r2SCAN+rVV10 run on alpha-NaVO3 finished: ΔHf = -2.5 eV/atom [measured: formation enthalpy -1145 kJ/mol (monoclinic, 298 K)]
r2SCAN+D4 run on Ba4Ag3Ge20 (Pm-3n) finished: average volume per atom = 24 A^3/atom [measured: volume 23.59 Å³/atom (diffraction)]
optB88-vdW run on cubic K (Im-3m, cubic) finished: lattice parameter a = 5.162 Å [measured: a = 5.236 Å (66 K, diffraction)]
QSGW with the vertex run on orthorhombic CsYCdSe3 (Cmcm, orthorhombic), geometry from r2SCAN plus rVV10 nonlocal correlation finished: theoretical VBM–CBM gap = 4.0 eV [measured: optical gap 2.54 eV (for light along the 11.1 Å axis, at an unstated temperature, by optical absorption, on a single crystal)]